AuInBi (C2/m), As substituting for Bi, 1 in 8; BLYP; D(E) averaged from about 0.4 eV below to about 0.4 eV above EF 0.383 states/eV per atom
Cu3Na2KP2 (R-3m), neutral H_i center, pure-element reservoirs, 32-atom supercell; MACE-MPA-0 (machine-learned potential); defect formation energy 0.47 eV
ZnPd3Y2Si4 (P-4m2), Co_Pd center (4-fold site), 1 out of 12; PBEsol; substitution energy E_sub 0.82 eV
wurtzite-derived Mg2PN3; HISS; calculated widest gap in the density of states around EF 6.008 eV; calculated highest occupied to lowest unoccupied eigenvalue gap 6.008 eV; vs measured: band gap = 5.0 eV (powder, diffuse reflectance)
K2CsBr3 (Immm), (010) slab, 3.4-Å-thick slab; r2SCAN; surface energy 0.12 J/m2
CaCuO2 (P4/mmm), Cd substituting for Cu, 1 in 8; PBEsol; substitution energy E_sub 0.42 eV
Cu2Ni2Co (P-3m1), Pd_Co center, 1 out of 7; r2SCAN; substitution energy E_sub 0.30 eV
Cr5W (C2/m), (110) slab, 11.0-Å-thick slab; HSE12s; calculated band gap 0.00 eV
BaSiTe3 (P-1), (100) slab, 22.6-Å-thick slab; PBEsol; surface energy 0.13 J/m2
ordered Cd0.4Zn0.6Te (R3m), neutral V_Cd center (site 1 of 2), pure-element reservoirs, 40-atom supercell; r²SCAN+D3(BJ)-ATM+SOC (remark: doubtful: it includes the strain energy of another functional's geometry); defect formation energy 2.33 eV
Mn3Fe5 (R-3m), Cu substituting for Fe (site 3 of 3), 20% Cu; PBEsol; unit-cell edge length a 2.436 Å; unit cell dimension c 48.40 Å; ⟨dNN⟩ (dopant site, 12-fold coordination) 2.490 Å
Fe23RuSi4 (R3m); PBEsol+DMFT; max. long-lived d moment (PM state) 2.313 μ_B; max. instantaneous d moment 2.605 μ_B
CrSeBr, S_Se center in a sheet, 1 out of 12; HSE06; ionization energy 6.64 eV
La4GeAs2 (I-42d), Pb substituting for Ge, 1 in 4; LDA; D(E) averaged from about 0.4 eV below to about 0.4 eV above EF 0.763 states/eV per atom
Ga4Ir2Sc (R-3m); vdW-DF-cx (remark: doubtful: it includes the strain energy of another functional's geometry); E_f -0.60 eV/atom
SnMgNa2Se4 (I-4), (100) slab, 13.8-Å-thick slab; HISS; calculated band gap 2.97 eV
PtRuMoW (Pmmm); PBEsol; cell volume per atom 14.7 Å³ per atom
CsCO3 (R-3c), (11-20) slab, 11.9-Å-thick slab; r2SCAN; average nearest-neighbor distance ⟨dNN⟩ 1.620 Å; z_max − z_min of the slab's atomic positions 10.56 Å; minimum atomic pair distance r_min 1.259 Å
Cu4Pd (C2/m), (010) slab, 5.5-Å-thick slab; LDA (remark: doubtful); D(E) averaged from about 0.2 eV below to about 0.2 eV above EF 0.418 states/eV per atom
Y4CoAg (C2/c), (100) surface, 4.1 Å film; HISS (remark: doubtful: it includes the strain energy of another functional's geometry); surface energy 1.31 J/m2
ScLa2 (R32); PBEsol; D(E) averaged from about 0.4 eV below to about 0.4 eV above EF 1.600 states/eV per atom
Ni2LaSi2 (P4/nmm); r²SCAN+rVV10; D(E) averaged from about 0.4 eV below to about 0.4 eV above EF 0.598 states/eV per atom
CuPtW (P4/nmm), neutral V_Pt center, 54-atom simulation cell; HSE06; D(E) averaged from about 0.4 eV below to about 0.4 eV above EF 0.314 states/eV per atom
TiTaCo3Cu (R3m), neutral Ti vacancy, 24-atom cell, from the pure elements; HSE06 (remark: doubtful: it includes the strain energy of another functional's geometry); defect formation energy -4.74 eV